Simulation summary

Task: estimate the PBEsol+D3 result for MgCdSi2As4 (space group I-4).
Answer: frequency of the lowest Γ-point optical mode (negative values denote imaginary frequencies) 57.32 cm^-1

Task: estimate the PBEsol result for Ta2Cu (space group Fmmm).
Answer: calculated VBM–CBM gap 0.00 eV

Task: estimate the SG4 result for GaIn3Ba2O8 (space group P3, No. 143).
Answer: orientationally averaged effective hole mass (harmonic average) 0.895 m₀

Task: estimate the revTPSS result for MnCu3 (space group Pm-3m) (remark: not the ground state).
Answer: electronic density of states near the Fermi level (within about 0.2 eV) 0.621 states/eV per atom, mean Fermi velocity ⟨vF⟩ 3.887 10⁵ m/s, near-EF spin polarization -57.99 % and highest spin moment of any atom 3.640 Bohr magnetons

Q: What does PBEsol give for ZrSn3O (space group Pm-3m, No. 221)?
A: The Poisson's ratio (Voigt–Reuss–Hill average) is 0.355, the vL (polycrystal) is 4.199 km s⁻¹, the transverse elastic wave velocity in the polycrystal is 1.989 km s⁻¹ and the θD from elastic constants is 245.5 K.

Q: What does PBEsol give for Zn17Y2 (space group R-3m, No. 166)?
A: The electronic density of states near the Fermi level (within about 0.4 eV) is 0.239 states/eV per atom.

Q: What does SevenNet-0 (machine-learned potential) give for Pd7Pt5 (space group Cm, No. 8)?
A: The frequency of the lowest Γ-point optical mode (negative values denote imaginary frequencies) is 63.55 cm^-1.

Q: What does rigid-ion Morse (force field) give for ilmenite-type zinc metatitanate (+0.5% uniaxial strain along [0001])?
A: The atomic volume is 10.4 Å³/atom.

Task: estimate the vdW-DF3-opt1 result for Hf3Y4Si3O18 (space group Cm, No. 8).
Answer: orientationally averaged effective hole mass (harmonic average) 1.683 m₀

Task: estimate the r2SCAN result for Co5RuMoW (space group C2, No. 5) (-2.4% uniaxial strain along [010]).
Answer: atomic volume 11.6 Å³/atom

Task: estimate the PET-OMat-S (machine-learned potential) result for Ir2Ta (space group Cmcm, No. 63).
Answer: E_form -0.60 eV atom⁻¹

Q: What does mBEEF give for CaP2S4 (space group I4/m, No. 87) (remark: doubtful: it includes the strain energy of another functional's geometry)?
A: The E_form is -0.16 eV atom⁻¹.

Task: estimate the HSE06 result for MnRh2In (space group P4/mmm) (+2% biaxial strain in the (001) plane).
Answer: electronic density of states near the Fermi level (within about 0.2 eV) 0.206 states/eV per atom, near-EF spin polarization -14.38 %, highest spin moment of any atom 4.346 Bohr magnetons, strain energy per atom 9.891 meV per atom and average of the two in-plane principal stresses (tension taken as positive) 4.992 GPa

Task: estimate the PBEsol result for AlLu3O6 (space group Cmc21, No. 36).
Answer: average electron effective mass 0.38 m₀

Q: What does HSE06+D3(BJ) give for 3R-TaSe2 (space group R3m) (at 8 GPa)?
A: The calculated VBM–CBM gap is 0.00 eV.
Measurements on TaSe2 (R3m) at ambient pressure find a band gap of 0 eV (a metal, no gap).

Q: What does mBEEF give for gamma-manganous sulfide (at 6 GPa) (remark: not the ground state)?
A: The net magnetic moment μ is 0.37 μ_B/atom.

Q: What does r2SCAN give for GaMnGe (space group P4/nmm, No. 129) (+2% biaxial strain in the (001) plane)?
A: The electronic density of states near the Fermi level (within about 0.2 eV) is 0.502 states/eV per atom, the near-EF spin polarization is -10.00 % and the highest spin moment of any atom is 2.939 Bohr magnetons.
When unstrained GaMnGe (Cu2Sb type, P4/nmm) is measured, the ordered moment is 1.66 μB (for Mn, M(I) site).

Task: estimate the r2SCAN result for K2PdHg2Cl8 (space group C2/m) (+3% biaxial strain in the (100) plane, other dimensions held).
Answer: strain energy per atom 3.260 meV per atom and average of the two in-plane principal stresses (tension taken as positive) 0.776 GPa

Q: What does r2SCAN give for AgCu2Ti3S8 (space group R-3m, No. 166)?
A: The a-axis lattice constant is 7.059 angstrom, the cell length c is 17.83 angstrom, the density is 4.112 g/cc and the ⟨dNN⟩ is 2.321 angstrom.

Task: estimate the mBJ result for C10H14FeN4O12 (space group P-1) (at 8 GPa) (remark: doubtful: the run may have ended in a false, metastable or unconverged electronic or spin state).
Answer: net magnetic moment μ 0.05 μ_B/atom

Q: What does PBEsol give for manganic fluoride (space group Pm-3m, No. 221) (spins alternating (001) planes)?
A: The atomic volume is 14.1 Å³/atom.
Experiment gives MnF3 (C2/c) a volume of 12.55 Å³/atom (diffraction).

Q: What does r2SCAN+D3(BJ) give for GaTlSTe (space group P3m1, No. 156)?
A: The atomic volume is 28.9 Å³/atom.

Q: What does PET-OMat-S (machine-learned potential) give for Au4Ca3Sr (space group P3m1, No. 156)?
A: The single-crystal elastic constant C44 is 9.93 GPa, the Poisson's ratio (Voigt–Reuss–Hill average) is 0.410, the vL (polycrystal) is 2.323 km s⁻¹, the transverse elastic wave velocity in the polycrystal is 0.905 km s⁻¹ and the θD from elastic constants is 97.47 K.

Q: What does HSE06 give for Al3AgCuCo (space group I4/mmm, No. 139)?
A: The calculated VBM–CBM gap is 0.00 eV.